Computed values

[SCAN] BiLa (space group P4/mmm), at 3 gigapascals: density of states within about 0.2 eV of the Fermi level = 0.383 states/eV per atom
[r2SCAN-L] CoIr₅Ta₂ (space group Amm2), (001) biaxial strain, ε = +0.5%: density of states within about 0.2 eV of the Fermi level = 0.483 states/eV per atom
[MACE-MPA-0 (machine-learned potential)] Ni5Ge (space group C2/m): lowest optical phonon at the zone centre (negative if imaginary) = 79.37 cm⁻¹
[PBEsol+D3(BJ)] InBi (space group P4/nmm), +3% biaxial strain in the (100) plane (remark: doubtful): mean Fermi velocity = 6.648 10⁵ m/s
[rVV10] Se (space group R3̄m): calculated band gap = 0.0 eV; vs measured: Se (hexagonal tellurium structure): band gap = 1.8 eV (298 K)
[HSE06] BaCaPb (space group Pnma), at 1 GPa: calculated smallest direct gap = 0.670 eV
[MS0] Y3Hg4Al2 (space group C2/m), on the lattice of Y3Zn4Al2: density of states within about 0.2 eV of the Fermi level = 0.441 states/eV per atom
[HSE06+D3] C₄H₁₀NO₅Re (space group Pca2₁), at 1.5 gigapascals: volume = 9 Å³/atom; vs measured: C4H10NO5Re (Pca21) at ambient pressure: volume = 9.40 Å³/atom (100 K, diffraction)
[WC] WTeO₆ (space group P2/m) (remark: doubtful: it includes the strain energy of another functional's geometry): energy relative to the Cmmm order = 8.749 meV/atom
[rVV10] C6H8As2 (space group P21/c), at 4 GPa: volume = 9 Å³/atom
[LDA] AlRh₇ (space group Fm3̄m), (001) biaxial strain, ε = -0.75%: density of states within about 0.2 eV of the Fermi level = 0.983 states/eV per atom
[LDA] Hf4AuZnC2 (space group P-6m2) (remark: doubtful: it includes the strain energy of another functional's geometry): formation energy = -0.7 eV/atom
[PBEsol] ZnCd₆MgS₈ (space group P4̄2m), at 2 gigapascals: volume = 23 Å³/atom
[r²SCAN] Al₃Ga₃N₄As₂ (space group P3m1): density of states within about 0.4 eV of the Fermi level = 0.109 states/eV per atom
[r²SCAN] Cu3Au-type Cu₃Pd: volume = 12 Å³/atom; vs measured: volume = 12.56 Å³/atom (diffraction)
[HSE06] Zn₂MgO₃ (space group P3̄m1), (0001) biaxial strain, ε = -0.8%: calculated smallest direct gap = 3.361 eV, energy relative to the unstrained cell = 1.545 meV/atom, mean in-plane stress, positive in tension = -3.031 GPa; vs measured: Zn2MgO3 (alloy, P63mc): band gap = 3.99 eV (film, optical transmission)